Computed values

Within PBE+D3(BJ), AlGa3O6 [Cm, no. 8] (biaxial ε∥ = +2%, (010) plane) is found to have a directional harmonic mean hole mass ⟨1/mh*⟩⁻¹ of 3.449 m₀. Within r2SCAN+D3(BJ), HfPtSe2Te2 [P2/m, no. 10] (at 1 GPa) is found to have an atomic volume of 25.8 Å^3/atom. Al4Se3S [P3m1, no. 156] was studied in hybrid DFT (HSE06), where its calculated Eg (direct) equals 3.133 eV. Ga2AlPAs2 [Cm] (-1% biaxial strain in the (001) plane) was studied in DFT (PBEsol), where its calculated Eg (direct) equals 1.310 eV. Co3Fe [Pm-3m, no. 221] was studied in DFT (PBE), where its total magnetic moment per atom equals 1.87 μ_B/atom. Within hybrid DFT (HSE06), a 2D sheet of ZnSe (zinc selenide) is found to have a calculated Eg (direct) of 2.164 eV. In2GaScSb4 [P3m1, no. 156] was studied in DFT (LDA), where its calculated energy band gap equals 0.00 eV. Within DFT (PBE), LiIrAl2 [Fm-3m] is found to have an atomic volume of 13.9 Å^3/atom. In the lab, LiIrAl2 (Fm-3m) shows a volume of 13.54 Å³/atom (diffraction). TiFe2 [C2/m, no. 12] was studied in PET-OMat-S (machine-learned potential) (remark: not the ground state), where its bulk modulus K equals 143 GPa. Experiment gives TiFe2 (P63/mmc) a bulk modulus of 193 GPa (powder, energy-dispersive XRD in diamond anvil cell). Ca3NBi [Pm-3m, no. 221] (constrained to the Sr3NBi lattice) was studied in DFT (r2SCAN) (remark: without LO-TO splitting), where its highest Γ-point phonon frequency equals 254 cm^-1. Within HSEsol, Li2YInO4 [I-4m2] is found to have a calculated Eg (direct) of 4.565 eV. CoAgCuPd [P3m1, no. 156] (biaxial ε∥ = +2.4%, (0001) plane) was studied in DFT (PBEsol), where its a-axis lattice constant equals 4.930 angstrom, its c-axis lattice parameter equals 8.664 angstrom, its density equals 9.200 g/cm^3, its mean NN distance equals 2.523 angstrom, its d_min(Co–first shell) equals 2.445 angstrom and its maximum distance from Co to its first-shell neighbors equals 2.672 angstrom.